Within Vashishta (force field), orthorhombic tridymite (SiO2) in C222_1 is found to have a volume per atom of 14.4 Å³/atom. Experimentally, it has a volume of 15.08 Å³/atom (diffraction). Within HSEsol, the (001) orthorhombic BaH2 surface in Pnma (11.6 Å thick layer) is found to have an EA of 0.90 eV. Within DFT (LDA), the (11-20) trigonal ordered Si0.5Ge0.25Sn0.25 surface in P3m1 (H-terminated 4.1 Å slab) is found to have an EA of 2.93 eV. Within HSE06@PBE, the (11-20) rhombohedral GeSnSSe surface in R3m (8.0 Å thick layer) is found to have an E_vac − E_VBM of 4.94 eV. Within PBE+D3(BJ), 3R-WSe2 in R3m is found to have an average high-frequency dielectric constant of 13.21 and a direction-averaged n(0) of 3.634. Measurements on WSe2 (P63/mmc) find a refractive index of 4.5 (at 589 nm, only one index listed). Within DFT-r2SCAN, rutile TiO2 in P42/mnm is found to have a volume per atom of 10.5 Å³/atom. In experiments on it, the volume is 10.41 Å³/atom (diffraction). Within DFT (LDA), a sheet of monoclinic ordered WS0.25Se1.75 in Cm (2-layer slab) (remark: doubtful) is found to have an EA of 3.91 eV. Within DFT-r2SCAN, rhombohedral Zr3Si3N8 in R-3m is found to have a computed band gap of 1.43 eV. Sb incorporated on the Ge sublattice (site 2 of 3) in monoclinic ordered Ge1.5Si1.5N4 in Pm (substitution level 1/6) was studied in PW91 (remark: doubtful: the moment doesn't fit the electron count, so bands are partly filled on this k-mesh), where its computed max. energy gap near E_F equals 1.591 eV and its computed gap between the highest occupied and lowest unoccupied levels equals 0.000 eV. Within DFT (LDA), the (100) monoclinic B3N2As surface in C2/m (10.8 Å thick layer) is found to have a near-Fermi-level density of states (DOS, window half-width ≈ 0.2 eV) of 0.112 states/eV per atom. the (100) orthorhombic NbNi3 surface in Pmmn (6.3 Å thick layer) was studied in DFT-r2SCAN, where its near-Fermi-level density of states (DOS, window half-width ≈ 0.2 eV) equals 0.451 states/eV per atom. cubic WC in F-43m was studied in DFT-PBEsol, where its volume per atom equals 12.7 Å³/atom. In experiments on WC (P-6m2), the volume is 10.38 Å³/atom (diffraction). Within DFT-PBE, Cs2PdHgI5Cl in Fmm2 is found to have a highest zone-center phonon frequency of the computed cell of 258.8 cm-1. W incorporated on the Hf sublattice (site 1 of 2) in orthorhombic ordered Hf0.75Ti0.25N in Pmmm (substitution level 1/12) was studied in DFT-PBEsol, where its near-Fermi-level density of states (DOS, window half-width ≈ 0.4 eV) equals 0.339 states/eV per atom. A sheet of trigonal HfSeTe in P3m1 (2-layer slab) was studied in DFT (LDA), where its near-Fermi-level density of states (DOS, window half-width ≈ 0.2 eV) equals 0.212 states/eV per atom. Ag3Sn in R-3m was studied in PET-MAD-S 1.6 (machine-learned potential), where its highest zone-center phonon frequency of the computed cell equals 140.3 cm-1. Within PBE+D3, the (10-10) wurtzite AlN surface in P6_3mc (13.5 Å thick layer) is found to have an E_vac − E_VBM of 5.62 eV. Measurements on AlN (P63mc) find an ionisation energy of 9.5 eV (air-exposed epitaxial film, unchanged after sputter and anneal, synchrotron ARUPS). Within PBE+D3(BJ), a sheet of monoclinic HgPBr in Cm (5-layer slab) is found to have an energy of cleavage of 0.45 J m-2. triclinic Se8S in P1 was studied in PBE+D3(BJ), where its ρ equals 5.093 g/cm³, its avg. NN distance r_NN equals 2.384 Å, its unit-cell edge length a equals 6.455 Å, its lattice constant b equals 6.489 Å, its c equals 6.510 Å and its average bond length from Se to its 2 closest atoms equals 2.419 Å. A (0001) film of Lu2O3 (about 12 Å thick, with S for the outermost O) was studied in DFT-PBE, where its avg. NN distance r_NN equals 2.362 Å, its distance between the outermost atomic planes equals 11.53 Å and its first-neighbor distance from a substitutional site to the film's host atoms equals 2.507 Å. the (111) fcc Sn surface (13.9 Å thick layer) was studied in DFT-PBE, where its surface energy equals 0.28 J m-2. In the lab, Sn (I41/amd) shows a mean surface energy of 0.685 J/m² (at the melting point). Within DFT-PBEsol, neutral antisite Cu on the Al sublattice in monoclinic Cu2ScAlO4 in P2/m (32-atom simulation cell) is found to have a net μ_spin per cell of 1.977 μB and a maximum site-projected spin moment of 0.674 μB. Within DFT-r2SCAN, the (11-20) hexagonal KSrCO3F surface in P-6m2 (10.5 Å thick layer) is found to have an E_vac − E_VBM of 5.71 eV. Within DFT-PBE, the (100) orthorhombic Ag2PdO2 surface in Immm (9.2 Å thick layer) is found to have a vacuum work function of 4.80 eV. rhombohedral Cd3ZnSeTe3 in R3m was studied in DFT-PBE, where its computed max. energy gap near E_F equals 0.389 eV and its computed gap between the highest occupied and lowest unoccupied levels equals 0.389 eV. Al incorporated on the Hg sublattice (4-fold site) in monoclinic PbHg2Zn3Se6 in Cm (substitution level 1/6) was studied in DFT-PBE, where its computed max. energy gap near E_F equals 1.079 eV and its computed gap between the highest occupied and lowest unoccupied levels equals 0.000 eV. Neutral antisite Al on the B sublattice in MoAlB MAB phase (relative to the pure elements, supercell of 30 atoms) was studied in DFT-PBEsol, where its ΔE_f equals 2.92 eV. Na2Bi2S3O in Imm2 was studied in MACE-MPA-0 (machine-learned potential), where its volume per atom equals 22.0 Å³/atom. Within DFT-PBE, ScGa in Pm-3m is found to have a volume per atom of 18.9 Å³/atom. When ScGa (Cmcm) is measured, the volume is 19.98 Å³/atom (diffraction). tetragonal BVS4 in I-4 was studied in DFT-PBEsol, where its unit-cell edge length a equals 5.057 Å, its c equals 9.088 Å, its ρ equals 2.715 g/cm³, its avg. NN distance r_NN equals 1.964 Å and its shortest interatomic contact equals 1.926 Å. Within DFT (LDA), the (110) tetragonal PtCu surface in P4mm (5.8 Å thick layer) is found to have a surface energy of 2.38 J m-2. Within DFT-PBE, the (010) orthorhombic ordered In0.5Al0.5N surface in Pmc2_1 (5.8 Å thick layer) is found to have an EA of 4.02 eV.